{"compound": "TiTaCu2", "space_group": "P-6m2, #187", "method": "EAM (force field)", "cell volume per atom [Å³/atom]": 14.7}
{"compound": "famatinite (Cu3SbS4)", "system": "ε_biax = +0.8% in the (100) plane", "method": "PET-MAD-S 1.6 (machine-learned potential)", "cell volume per atom [Å³/atom]": 19.5, "measured": "unstrained Cu3SbS4 (I-42m): volume 19.55 Å³/atom (diffraction)"}
{"compound": "TaPt3", "space_group": "P4/mmm, #123", "method": "LDA", "cell volume per atom [Å³/atom]": 15.2, "measured": "TaPt3 (Pmmn): volume 15.39 Å³/atom (diffraction)"}
{"compound": "Fe6TlGe", "space_group": "P4/mmm, #123", "method": "HISS", "remark": "doubtful: it relaxed to a cell whose proportions differ from the given one's by over 8%", "cell volume per atom [Å³/atom]": 14.6}
{"compound": "Au2AgIn2Sn", "space_group": "P-4m2, #115", "system": "ε_biax = -0.75% in the (001) plane", "method": "r2SCAN", "cell volume per atom [Å³/atom]": 23.1}
{"compound": "MgCdZn3S5", "space_group": "R3m, #160", "system": "uniaxially strained by +2% along [1-100]", "method": "r2SCAN", "cell volume per atom [Å³/atom]": 21.5}
{"compound": "WH", "space_group": "P63/mmc, #194", "method": "r2SCAN+SOC", "cell volume per atom [Å³/atom]": 8.8}
{"compound": "YHg2", "space_group": "P6/mmm, #191", "method": "PBEsol", "cell volume per atom [Å³/atom]": 23.0, "measured": "volume 23.23 Å³/atom (diffraction)"}